Computed values

| Formula | Symmetry | Theory | Result | experiment |
|---|---|---|---|---|
| thiospinel MgCr₂S₄ | - | HSE06 | calculated least direct gap 2.86 eV | - |
| LiGe₃SbTe₅ | #160 | HSE06 | calculated least direct gap 1.17 eV | - |
| Cu₃Mo₂O₉ | #11 | r2SCAN | calculated least direct gap 1.12 eV; calculated band gap with spin-orbit coupling 1.10 eV | - |
| Ag4As2O5 | Pnna | HSE06 | calculated least direct gap 3.20 eV | - |
| Cd4ZnTe5 | I-4 | HSE06 | calculated least direct gap 1.69 eV; calculated band gap with spin-orbit coupling 1.39 eV | Cd0.8Zn0.2Te (alloy, F-43m): optical gap 1.57 eV (300 K, transmission cut-on energy, optical transmission); Cd4ZnTe5 (alloy, F-43m): band gap 1.57 eV (300 K, optical transmission cut-on) |
| Na₆CeO₅ | #107 | HSE06 | calculated least direct gap 4.08 eV; calculated band gap with spin-orbit coupling 4.03 eV | - |
| Mg3IrO6 | R-3 | r2SCAN | calculated least direct gap 0.79 eV; calculated band gap with spin-orbit coupling 0.45 eV | - |
| In₂MoO₄(TeO₃)₂ | #14 | HSE06 | calculated least direct gap 4.03 eV; calculated band gap with spin-orbit coupling 3.96 eV | - |
| KLi₂FeO₃ | #63 | HSE06 | calculated least direct gap 4.52 eV | - |
| RbInTe | #63 | HSE06 | calculated least direct gap 0.14 eV; calculated band gap with spin-orbit coupling 0.11 eV | - |
| KIrSe2 | P-3m1 | HSE06 | calculated least direct gap 2.19 eV; calculated band gap with spin-orbit coupling 1.97 eV | - |
| LiPbCl₃ | #161 | HSE06 | calculated least direct gap 5.10 eV | - |
| Ba₃FeSbO₇ | #107 | HSE06 | calculated least direct gap 2.95 eV | - |
| B20 RuGe | P213 | PBEsol | calculated least direct gap 0.26 eV | band gap 0.15 eV (B20 cubic, ceramic, electrical resistivity) |
| AlSe | #160 | HSE06 | calculated least direct gap 2.94 eV | - |
| wolframite-type MgWO4 | P2/c | HSE06 | calculated least direct gap 4.94 eV | band gap 4.06 eV (wolframite, direct, optical absorption) |
| ZrSi₂O₆ | #15 | HSE06 | calculated least direct gap 6.88 eV; calculated band gap with spin-orbit coupling 6.79 eV | - |
| ordered PbSe₀.₂₅S₀.₇₅ | #166 | HSE06 | calculated least direct gap 0.85 eV; calculated band gap with spin-orbit coupling 0.33 eV | - |
| ZnGaAsS | #160 | HSE06 | calculated least direct gap 1.98 eV | - |
| rock-salt CaO | Fm-3m | HSE06 | calculated least direct gap 5.73 eV | smallest direct gap 7.08 eV (assigned to Γ though others put the least direct gap at X, at an unstated temperature) |
| Mg₂AlSbN₄ | #31 | HSE06 | calculated least direct gap 3.10 eV | - |
| CrCl2F | Immm | HSE06 | calculated least direct gap 4.04 eV | - |
| Na2H4Te2O7 | P-1 | HSE06 | calculated least direct gap 5.09 eV | - |
| rocksalt RbI | #225 | HSE06 | calculated least direct gap 4.84 eV | band gap 6.1 eV (rocksalt) |